DFT results

| compound | symmetry | system | expt. | theory | remark | result |
|---|---|---|---|---|---|---|
| Ag4Ga3Sr2Zn | P-4m2, #115 | - | - | DFT (r2SCAN) | - | density 6.722 g/cm³; mean distance to the nearest neighbour 2.791 Å; lattice constant a 4.456 Å; lattice constant c 10.97 Å; mean distance from the Zn site to its 4 nearest neighbours 2.651 Å |
| MoPt4Ta | Pmmm, #47 | on the lattice of VMoPt4 | - | DFT (r2SCAN) | - | mean distance to the nearest neighbour 2.724 Å; mean distance from the Ta site to its 12 nearest neighbours 2.762 Å |
| Co4Mn3Pb | P4/mmm, #123 | - | - | SOGGA | - | density of states within about 0.2 eV of the Fermi level 0.706 states/eV per atom; spin polarisation near the Fermi level 93.16 %; largest spin moment on one atom 3.035 μB |
| InSb | R-3m | - | - | vdW-DF-C09 | - | density of states within about 0.2 eV of the Fermi level 0.642 states/eV per atom; mean Fermi velocity 9.747 10⁵ m/s |
| SrCaO2 | R-3m | +2% biaxial strain in the (0001) plane, other dimensions held | - | DFT (PBEsol) | - | calculated smallest direct gap 3.496 eV |
| Hf2VS2Se4 | P-3m1 | +1.6% uniaxial strain along [0001] | - | DFT (LDA) | - | density of states within about 0.2 eV of the Fermi level 0.250 states/eV per atom; spin polarisation near the Fermi level 66.24 %; largest spin moment on one atom 1.115 μB |
| Te4Ti5 | I4/m, #87 | - | - | DFT (PBEsol) | - | density of states within about 0.2 eV of the Fermi level 0.740 states/eV per atom |
| Ba2Br3I3Pb | P3, #143 | - | - | DFT (r2SCAN) | - | electron effective mass 1.10 m_e |
| HfSe2Te2Zr | P-3m1, #164 | +1% biaxial strain in the (0001) plane, other dimensions held | - | rev-vdW-DF2 | - | density of states within about 0.4 eV of the Fermi level 0.262 states/eV per atom; energy relative to the unstrained cell 1.813 meV/atom; mean in-plane stress, positive in tension 1.038 GPa |
| Ag5Lu4Zr | P4/mmm, #123 | +3.6% shear strain between [001] and [110] | - | hybrid DFT (HSE06) | - | calculated band gap 0.00 eV |
| MoAl5 | R-3c | - | volume 15.47 Å³/atom (diffraction) | HSE12s | - | volume 15.1 Å³/atom |
| SrMg5Pb2O | Cm | - | - | DFT (r2SCAN) | - | volume 22.4 Å³/atom |
| Cs2TcF6 | P-3m1 | - | - | DFT (r2SCAN) | - | calculated band gap 0.00 eV |
| Ge2InTe3 | Immm, #71 | +3% biaxial strain in the (001) plane, other dimensions held | - | HISS+SOC | - | density of states within about 0.2 eV of the Fermi level 0.316 states/eV per atom |
| C6Nb3Si2W | P3m1, #156 | - | - | MACE-MPA-0 (machine-learned potential) | - | lowest optical phonon at the zone centre (negative if imaginary) 36.50 cm⁻¹ |
| V3NbCo2 | P4/mmm | - | - | SCAN+rVV10 | - | magnetic moment 0.55 μB/atom |
| In5GaSe6 | Cm | +2% biaxial strain in the (001) plane, other dimensions held | - | N12-SX | - | calculated band gap 0.98 eV |
| C2Ga2VZr3 | P-3m1, #164 | - | - | PET-OMat-S (machine-learned potential) | - | formation energy -0.65 eV/atom |
| Ni3Cu3Ga2 | Pmmm | - | - | optB86b-vdW | doubtful: it includes the strain energy of another functional's geometry | formation energy -0.24 eV/atom |
| Au4Bi8Ni3Pd | P-3m1, #164 | - | - | PET-OMat-S (machine-learned potential) | - | volume 23.6 Å³/atom |
| GeMnZr | P-62m, #189 | spins parallel | - | MS-PBEl | - | calculated band gap 0.00 eV |
| PuSe | Pm-3m | - | - | vdW-DF2 | - | elastic constant C12 34.72 GPa; elastic constant C44 20.51 GPa; largest spin moment on one atom 5.673 μB; Poisson's ratio (Hill average) 0.309; longitudinal speed of sound in a polycrystal 2.981 km/s; transverse speed of sound in a polycrystal 1.568 km/s |
| Sr2CoO2ClI | I4mm | - | - | DFT (LDA) | doubtful: it includes the strain energy of another functional's geometry | formation energy -2.39 eV/atom |
| CLiNi3 | Pm-3m, #221 | - | - | DFT (PBEsol) | - | density of states within about 0.2 eV of the Fermi level 0.903 states/eV per atom; spin polarisation near the Fermi level 15.51 %; shear modulus (Hill average) 54.96 GPa; Young's modulus (Hill average) 149.7 GPa; elastic constant C11 354.3 GPa; elastic constant C12 93.92 GPa |
| As3PTe6 | P21/m, #11 | - | - | PET-MAD-S 1.6 (machine-learned potential) | - | bulk modulus 13 GPa |
| Na5O4PTe | P4/nmm, #129 | - | - | DFT (PBEsol) | without LO-TO splitting | highest zone-center phonon 1019 cm-1 |
| AgCo4Ni3 | P3m1, #156 | -2.25% biaxial strain in the (0001) plane, other dimensions held | - | hybrid DFT (HSE06) | - | calculated band gap 0.00 eV |
| rhombohedral AlLaO3 | R-3c, #167 | +1% biaxial strain in the (10-10) plane | unstrained AlLaO3 (R-3c): band gap 5.6 eV (single crystal, optical measurement) | MGGAC | - | calculated band gap 4.50 eV |
| Al6CoIrNi4 | I4mm, #107 | - | - | DFT (PBEsol) | - | density of states within about 0.4 eV of the Fermi level 0.492 states/eV per atom; shear modulus (Hill average) 81.61 GPa; Young's modulus (Hill average) 213.7 GPa; elastic constant C11 326.7 GPa; elastic constant C12 73.94 GPa; elastic constant C13 157.9 GPa |
| As2Cs3In3 | R-3m, #166 | - | - | DFT (r2SCAN) | - | density 5.257 g/cm³; mean distance to the nearest neighbour 3.237 Å; lattice constant a 6.137 Å; lattice constant c 25.94 Å; mean distance from the In site to its 2 nearest neighbours 2.966 Å |
| CGaNb2 | R3m, #160 | - | - | PBEsol+DMFT | - | largest lasting moment of a d shell in the paramagnet 0.066 μB; largest instantaneous moment of a d shell 1.693 μB; mass enhancement of the quasiparticles 1.079 |
| CN2Zn | R-3m, #166 | +2% uniaxial strain along [1-100], other dimensions held | unstrained CN2Zn (I-42d): band gap 4.32 eV (indirect gap) | vdW-DF2 | - | calculated band gap 1.87 eV |